Calculated properties

GaN in the flat-layer P6_3/mmc-type hexagonal structure (planarity imposed), with Mg on 16.7% and Hf on 16.7% of cation sites (clamped to the wurtzite phase's (0001) plane at +2% biaxial strain, one quasi-random Ga32Mg8Hf8N48 cell) was studied in DFT-r2SCAN (remark: not checked against measurements), where its lattice constant a equals 3.350 Å and its lattice constant c equals 4.757 Å. NaCl-type AlN with 2.08% Li and 4.17% Ti substitution on the cation sublattice (stress-free, one quasi-random Al45Ti2LiN48 cell) was studied in r²SCAN+rVV10 (remark: not checked against measurements), where its lattice constant a equals 4.048 Å. hexagonal WC (space group P6̄m2, No. 187) (WC-type structure, under a constant hydrostatic pressure of 4 GPa) was studied in DFT-PBEsol, where its lattice constant a equals 2.889 Å and its lattice constant c equals 2.820 Å. As measured, WC (P-6m2) at ambient pressure has a = 2.906, c = 2.838 Å (300 K, diffraction). Within DFT-PBEsol, ZnS:Mg (25 cat%), layered hexagonal structure with the layers fixed flat (stress-free, one quasi-random Zn36Mg12S48 cell) (remark: not checked against measurements) is found to have a lattice constant a of 4.032 Å and a lattice constant c of 5.552 Å. layered hexagonal (held flat) GaN with Li on 4.17% of the cation sites and Ta on 4.17% of the cation sites (stress-free, one quasi-random Ga44Li2Ta2N48 cell) was studied in DFT (LDA) (remark: not checked against measurements), where its lattice constant a equals 3.289 Å and its lattice constant c equals 4.664 Å. (Be, Zr)-codoped w-GaN with Be on 25% and Zr on 25% of cation sites (stress-free, one quasi-random Ga24Be12Zr12N48 cell) was studied in DFT-PBEsol (remark: not checked against measurements), where its lattice constant a equals 3.231 Å and its lattice constant c equals 4.996 Å. Within DFT (LDA), perovskite CaTiO3 with 6 Pb for Ca in 8 formula units (one quasi-random cell, stress-free, space group Pmm2, pseudocubic axes a ≤ b ≤ c) (remark: not checked against measurements; functionals give different forms of the perovskite cell; one mode may be slightly unstable) is found to have a lattice constant a of 3.822 Å, a lattice constant b of 3.830 Å, a lattice constant c of 4.062 Å, a volume per formula unit of 59.46 Å³ and a mean bond angle at the anions that join octahedra of 164.1 degrees. CoFe (space group Pm-3m) was studied in DFT-r2SCAN, where its lattice constant a equals 2.836 Å. When CoFe (Pm-3m) is measured, a = 2.857 Å (CsCl type). Within DFT (LDA), polar orthorhombic (Pca21) ZrO2 with Sc on 6.25% of the cation sites and Cl on 3.12% of the anion sites (stress-free, one quasi-random Zr30Sc2O62Cl2 cell) (remark: not checked against measurements) is found to have a lattice constant a of 5.237 Å, a lattice constant b of 5.040 Å and a lattice constant c of 5.050 Å. Within DFT-PBEsol, cubic CoAl (space group Pm3̄m, No. 221) (under a constant hydrostatic tension of 2 GPa) is found to have a lattice constant a of 2.834 Å. When CoAl (CsCl type, Pm-3m) at ambient pressure is measured, a = 2.862 Å. Within DFT-r2SCAN, zinc blende AlN with Fe on 16.7% of the cation sites (stress-free, one quasi-random Al40Fe8N48 cell) (remark: not checked against measurements; an electronic state is unsure) is found to have a lattice constant a of 4.400 Å. Within r²SCAN+rVV10, Pca21-phase ZrO₂ with strontium on 3.12% of its cation sites, 1.56% of its O sites vacant to compensate and a further 3.12% vacant without compensation (stress-free, one quasi-random Zr31SrO61 cell) (remark: not checked against measurements) is found to have a lattice constant a of 5.279 Å, a lattice constant b of 5.064 Å and a lattice constant c of 5.093 Å. rock salt AlN with Sr on 4.17% of the cation sites and Hf on 4.17% of the cation sites (stress-free, one quasi-random Al44Sr2Hf2N48 cell) was studied in r²SCAN+rVV10 (remark: not checked against measurements), where its lattice constant a equals 4.129 Å. Within DFT-PBEsol, AlN constrained to the flat-layered hexagonal structure with Y (25% of total cations) segregated to every second cation layer along [0001] (stress-free, Al36Y12N48 cell) (remark: not checked against measurements) is found to have a lattice constant a of 3.566 Å and a lattice constant c of 4.267 Å. wurtzite ZnO alloyed with Mn at 25% of the cation sites (stress-free, one quasi-random Zn36Mn12O48 cell) was studied in DFT-r2SCAN (remark: not checked against measurements; an electronic state is unsure), where its lattice constant a equals 3.271 Å and its lattice constant c equals 5.255 Å. Within DFT-PBEsol, Al/Cl co-substituted polar orthorhombic Hf₀.₅Zr₀.₅O₂, Al at 6.25% of the cation sublattice and Cl at 3.12% of the anion sublattice (stress-free, one quasi-random Hf15Zr15Al2O62Cl2 cell) (remark: not checked against measurements) is found to have a lattice constant a of 5.297 Å, a lattice constant b of 5.038 Å and a lattice constant c of 5.072 Å. Within DFT-PBEsol, monoclinic Cu₆Sn₅ (space group C2/c, No. 15) (η′-phase structure, axes b < c < a, β = 98°) is found to have a lattice constant a of 10.933 Å, a lattice constant b of 7.248 Å, a lattice constant c of 9.746 Å and a cell angle β of 98.52 degrees. Experiment gives Cu6Sn5 (C2/c) a = 11.022, b = 7.282, c = 9.827 Å (on the paper's own axes). Within DFT-r2SCAN, CaAu2 (space group Imma) is found to have a lattice constant a of 4.5971 Å, a lattice constant b of 7.079 Å and a lattice constant c of 8.2452 Å. Experiment gives it a = 4.6, b = 7.085, c = 8.055 Å (diffraction, on the paper's own axes). Within DFT-r2SCAN, cubic (zinc blende) Al₀.₆₇Sc₀.₃₃N with 8.33% cation substitution by Zn and 8.33% anion substitution by O (stress-free, one quasi-random Al28Sc16Zn4N44O4 cell) (remark: not checked against measurements) is found to have a lattice constant a of 4.551 Å. Within DFT (LDA), ZnS:Mg (4.17 cat%), layered hexagonal structure with the layers fixed flat (stress-free, one quasi-random Zn46Mg2S48 cell) (remark: not checked against measurements) is found to have a lattice constant a of 3.917 Å and a lattice constant c of 5.599 Å. Within RPBE, cubic GaSb (space group F4̄3m, No. 216) (under a constant hydrostatic pressure of 4 GPa) is found to have a lattice constant a of 6.115 Å. As measured, GaSb (sphalerite, F-43m) at ambient pressure has a = 6.095 Å (298 K). hafnium-doped, cation-deficient AlN, hexagonal BN-like polymorph with planarity enforced, 6.25% dopant and 2.08% compensating vacancies on cation sites (clamped to the wurtzite phase's (0001) plane at -2% biaxial strain, one quasi-random Al44Hf3N48 cell) was studied in DFT-r2SCAN (remark: not checked against measurements), where its lattice constant a equals 3.079 Å and its lattice constant c equals 4.648 Å. Within DFT-PBEsol, rock-salt Zn₀.₆₇Mg₀.₃₃O with 12.5% Al substitution and 6.25% compensating cation vacancies (both per cation site) (stress-free, one quasi-random Zn23Mg16Al6O48 cell) (remark: not checked against measurements) is found to have a lattice constant a of 4.212 Å. NaCl-type AlN with 4.17% B and 4.17% Gd substitution on the cation sublattice (stress-free, one quasi-random Al44B2Gd2N48 cell) was studied in DFT-r2SCAN (remark: not checked against measurements), where its lattice constant a equals 4.107 Å. polar Pca2₁ Hf₀.₅Zr₀.₅O₂ with cation-site fractions of 3.12% Sr and 6.25% Ta (stress-free, one quasi-random Zr15Hf14Ta2SrO64 cell) was studied in DFT-PBEsol (remark: not checked against measurements), where its lattice constant a equals 5.252 Å, its lattice constant b equals 5.041 Å and its lattice constant c equals 5.067 Å. NaCl-type ZnO with 16.7% Li and 16.7% Al substitution on the cation sublattice (stress-free, one quasi-random Zn32Li8Al8O48 cell) was studied in DFT (LDA) (remark: not checked against measurements), where its lattice constant a equals 4.142 Å. GaN in the flat-layer P6_3/mmc-type hexagonal structure (planarity imposed), with Li on 4.17% and Hf on 8.33% of cation sites (stress-free, one quasi-random Ga42Hf4Li2N48 cell) was studied in r²SCAN+rVV10 (remark: not checked against measurements), where its lattice constant a equals 3.344 Å and its lattice constant c equals 4.669 Å. Mg-doped rock-salt SrO (2 Mg replacing Sr in 16 formula units) (one quasi-random cell, stress-free, space group Cm, pseudocubic axes a ≤ b ≤ c) was studied in DFT-PBEsol (remark: not checked against measurements), where its lattice constant a equals 5.029 Å, its lattice constant b equals 5.066 Å, its lattice constant c equals 5.066 Å, its volume per formula unit equals 32.27 Å³ and its largest deviation of a cell angle from 90° equals 0.1 degrees. Within DFT-PBEsol, perovskite BaTiO3 with 2 Gd for Ba and 1 Ba vacancy in 8 formula units (lowest arrangement found, stress-free, space group P4mm, pseudocubic axes a ≤ b ≤ c) (remark: not checked against measurements; functionals give different forms of the perovskite cell) is found to have a lattice constant a of 3.858 Å, a lattice constant b of 3.858 Å, a lattice constant c of 4.199 Å, a volume per formula unit of 62.50 Å³ and a mean bond angle at the anions that join octahedra of 160.9 degrees. NaCl-type ZnO with 4.17% Li and 4.17% Al substitution on the cation sublattice (stress-free, one quasi-random Zn44Li2Al2O48 cell) was studied in r²SCAN+rVV10 (remark: not checked against measurements), where its lattice constant a equals 4.238 Å. Within r²SCAN+rVV10, zinc blende GaN with Ca on 18.8% of the cation sites and compensating vacancies on 6.25% of the N sites (stress-free, one quasi-random Ga39Ca9N45 cell) (remark: not checked against measurements) is found to have a lattice constant a of 4.615 Å. Within DFT-PBEsol, NaCl-type AlN with 4.17% Be and 4.17% Zr substitution on the cation sublattice (stress-free, one quasi-random Al44Be2Zr2N48 cell) (remark: not checked against measurements) is found to have a lattice constant a of 4.075 Å.